First-principles data

Compound	Symmetry	Case	Functional	Remark	Result	experiment
ordered AlAs$_{0.75}$P$_{0.25}$	No. 215	neutral hydrogen interstitial (H$_{\mathrm{i}}$), 32 atoms/cell	PBEsol0	doubtful: the moment doesn't fit the electron count, so bands are partly filled on this k-mesh	computed max. energy gap near E$_{F}$ 1.534 eV; computed electronic gap between occupied and empty levels 0.000 eV; total magnetic moment per cell 0.750 μB; largest on-site spin moment 0.107 μB	-
Ti$_{2}$CuAl	No. 47	neutral aluminum antisite on the copper site (AlCu), 32 atoms/cell	GGA-PBEsol	-	average outward displacement of the defect's nearest neighbors 0.023 Å; largest displacement of a host atom 0.071 Å	-
In$_{2}$AlAs$_{3}$(100) slab	No. 119	10.5-Å-thick slab	r²SCAN	-	electron affinity χ 4.1 eV	-
L21 ZrCu$_{2}$Al	-	-	GGA-PBEsol	-	average volume per atom 15 Å^3/atom	-
ordered AlP$_{0.5}$As$_{0.5}$(11$\bar{2}$0) slab	No. 160	13.8-Å-thick slab	HSE	-	electron affinity χ 4.4 eV	-
rhombohedral GeSe	-	neutral vacant germanium site (VGe), 32 atoms/cell	rev-vdW-DF2	-	average outward displacement of the defect's nearest neighbors 0.035 Å; largest displacement of a host atom 0.122 Å	-
WMo3S8	Imm2	neutral S interstitial, 24-atom cell	GGA-PBE	-	computed max. energy gap near E$_{F}$ 0.482 eV; computed electronic gap between occupied and empty levels 0.482 eV	-
FeAu$_{7}$	No. 139	copper substituting for iron (CuFe), substituted fraction x = 1/4	GGA-PBEsol	-	density of states within about 0.4 eV of the Fermi energy 0.601 states/eV per atom; spin polarization P close to the Fermi level -19.78 %; total magnetic moment per cell 3.088 μB; largest on-site spin moment 3.128 μB	-
rutile-type SiO$_{2}$(001) slab	-	8.1-Å-thick slab	GGA-PBE	-	E$_{surf}$ 2.5 J m⁻²	SiO2 (phase not stated): mean surface energy = 0.307 J/m² (silica)
BaSrTi2O6	Amm2	F substituting for O (site 1 of 4), 1 in 18	SevenNet-l3i5 (machine-learned potential)	-	substitution energy E$_{sub}$ -0.8 eV	-
TiMoTe$_{4}$	No. 187	neutral molybdenum antisite on the titanium site (MoTi), 24-atom supercell at +1.5% (0001) epitaxial strain	rev-vdW-DF2	-	density of states within about 0.4 eV of the Fermi energy 0.449 states/eV per atom	-
B20 MnSi	P213	(001) surface, 8.9 Å film	DFT-LDA	-	net magnetization 0.7 μB per atom	-
BaAl$_{4}$(100) slab	No. 139	9.1-Å-thick slab	PET-OMat-S (machine-learned potential)	-	E$_{surf}$ 0.7 J m⁻²	-
silver subfluoride (Ag$_{2}$F)	No. 164	(10$\bar{1}$0) surface, 7.6-Å-thick slab	r²SCAN+D3(BJ)	doubtful: it includes the strain energy of another functional's geometry	E$_{surf}$ 1.0 J m⁻²	-
Cu$_{2}$Zn	No. 63	-	WC	-	density of states within about 0.2 eV of the Fermi energy 0.260 states/eV per atom	-
ordered TaWS$_{2.5}$Se$_{1.5}$	No. 8	neutral sulfur antisite on the selenium site (SSe) (site 1 of 3), 24 atoms/cell	optB88-vdW	-	density of states within about 0.4 eV of the Fermi energy 0.434 states/eV per atom	-
ordered Mg$_{0.75}$Zn$_{0.25}$O	No. 166	neutral native oxygen interstitial (O$_{\mathrm{i}}$), 32-atom supercell, referenced to the pure elements	WC	doubtful: it includes the strain energy of another functional's geometry	defect formation energy 2.2 eV	-
rhombohedral Sb$_{2}$Te$_{3}$	-	neutral antimony antisite on the tellurium site (SbTe) (6-fold site), 35-atom supercell at +2% (0001) epitaxial strain	r²SCAN+rVV10	-	computed electronic gap between occupied and empty levels 0.000 eV	-
Pt$_{3}$NiSiGe$_{3}$	No. 6	palladium substituting for platinum (PdPt) (next to 4 Ge, 4 Pt and 2 Si), 16.7% Pd doping	GGA-PBE	-	density of states within about 0.4 eV of the Fermi energy 0.319 states/eV per atom	-
ordered Al$_{0.75}$In$_{0.25}$N	No. 65	-	optB88-vdW	-	formation energy from the elements -1.1 eV/atom	-
Cd4Zn2SeSTe4	C2	-	PBE+D4	-	m$_{h}$* (harmonic average over directions) 0.151 mₑ	-
ReMoO$_{6}$	No. 99	tantalum substituting for molybdenum (TaMo), substituted fraction x = 1/4	GGA-PBEsol	doubtful: it includes the strain energy of another functional's geometry	substitution energy E$_{sub}$ -2.0 eV	-
ordered HfS$_{0.5}$Se$_{1.5}$	No. 6	tellurium substituting for selenium (TeSe) (site 1 of 3), substituted fraction x = 1/12	revTPSS	doubtful: it includes the strain energy of another functional's geometry	substitution energy E$_{sub}$ 0.9 eV	-
In$_{2}$BAlN$_{4}$(100) slab	No. 82	11.4-Å-thick slab	PBE0+D4	-	computed minimum direct band gap 1.669 eV	-
Cs$_{2}$SiAsP	No. 46	-	MACE-MPA-0 (machine-learned potential)	-	average volume per atom 34 Å^3/atom	-
LaAlSi	No. 109	zinc substituting for silicon (ZnSi), substituted fraction x = 1/10	GGA-PBEsol	-	cell length a 4.276 Å; cell parameter along the c axis 14.69 Å; ⟨d$_{NN}$⟩ (dopant site, 3-fold coordination) 2.438 Å; ΔV/V (per-atom volumes) 0.702 %	-
WTiS$_{2}$Se$_{2}$	No. 8	sheet, layer number N = 1	PBE+D3(BJ)	-	WF 5.7 eV	-
ordered Mg$_{0.6}$Zn$_{0.4}$O	No. 166	antimony substituting for magnesium (SbMg) (site 2 of 2), substituted fraction x = 1/12	GGA-PBE	-	substitution energy E$_{sub}$ 7.1 eV	-
zircon-type ZrSiO$_{4}$	-	-	GGA-PBE	-	average volume per atom 11 Å^3/atom	volume = 10.94 Å³/atom (diffraction)
Li3Cl2Br	P3m1	Te substituting for Br (site 2 of 2), 1 in 8	DFT-LDA	doubtful: it includes the strain energy of another functional's geometry	substitution energy E$_{sub}$ 3.6 eV	-
ordered Mg$_{0.5}$Zn$_{0.5}$SnO$_{3}$	No. 146	neutral vacant oxygen site (VO) (site 1 of 2), 40-atom supercell, referenced to the pure elements	MACE-MPA-0+D3(BJ) (machine-learned potential)	-	defect formation energy 4.5 eV	-
Li$_{8}$PNH$_{2}$	No. 82	-	GGA-PBEsol	-	m$_{h}$* (harmonic average over directions) 1.675 mₑ; arithmetic mean of the Voigt and Reuss shear moduli 7.99 GPa; Hill-averaged Young's modulus 22.34 GPa; highest Γ-point phonon frequency of the simulation cell 893.5 cm^-1; Li$_{4}$NH–Li$_{4}$PH mixing energy (I41/a endmembers as reference) 29.35 meV per atom; Hill-averaged Poisson ratio 0.398	-